Computed values

crystal; space group; system; method; remark; volume [Å³/atom]; observed
Mg3Pt4Zn; I4/mmm; -; r²SCAN+D3(BJ)-ATM; -; 15.0; -
BaCuSi; P63/mmc, #194; -; DFT-HSE06; -; 25.6; -
C49 ZrSi2; -; at 9 GPa; DFT-PBEsol; -; 15.4; ZrSi2 (Cmcm) at ambient pressure: volume 16.79 Å³/atom (diffraction)
Cu2SnS2Te; Imm2; at 12 GPa; DFT-HSE06; -; 19.9; -
TiMoGe2Si2; Amm2, #38; -1% uniaxial strain along [001]; DFT-r2SCAN; -; 14.5; -
CdSn3; I4/mmm, #139; -; rev-vdW-DF2; -; 26.5; -
GaAl3B2As6; P3m1, #156; -; DFT-r2SCAN; -; 19.8; -
MgZn6In; P-6m2, #187; -; DFT-HSE06; -; 17.3; -
TiZrSb; I4mm; -; r²SCAN+SOC; -; 20.4; -
LuRu3B2; P6/mmm, #191; -; DFT-r2SCAN; -; 12.8; volume 12.88 Å³/atom (diffraction)
PbGe7; R3; -; GFN1-xTB (tight binding); -; 23.9; -
PdGa; Pm-3m, #221; -; DFT-r2SCAN; -; 14.6; PdGa (P213): volume 14.68 Å³/atom (295 K, diffraction)
TaAg; P4/mmm, #123; -; r²SCAN+rVV10; -; 17.1; -
Tl3SO4F; P-43m, #215; -; SevenNet-l3i5 (machine-learned potential); -; 20.6; -
ordered Ca0.75Sr0.25O; Cmmm, #65; -; optPBE-vdW; -; 15.0; -
Ca2Au2CoNiP4; C222; -; DFT-PBEsol; doubtful: the cell isn't fully relaxed; 15.9; -
HfZrN; Cmmm, #65; -; r²SCAN-L; -; 15.8; -
CaAgZnSi2; I-4m2, #119; +1.5% biaxial strain in the (001) plane; DFT-PBEsol; -; 18.3; -
Cs2Rb3AgO2Te; Pmm2, #25; -; MACE-MPA-0 (machine-learned potential); -; 37.2; -
Lu2RuP; Amm2; -; DFT-PBEsol; -; 18.9; -
Rb2NaZnF6; Fm-3m, #225; -; DFT-HSE06; -; 15.5; -
AuSnAs; P3m1, #156; -; DFT-r2SCAN; -; 21.8; -
Ca2Ge2TeSe3; Pm, #6; -; DFT-PBEsol; -; 25.0; -
Hg7Se6Te; R3m, #160; at 1.5 GPa; SevenNet-0+D3(BJ) (machine-learned potential); -; 29.5; -